Benchmark for C4H3BrClN3 (P21/c)

Volume
- calculated, r2SCAN+rVV10: 12.9 Å³/atom
- lab: 13.74 Å³/atom (293 K, diffraction)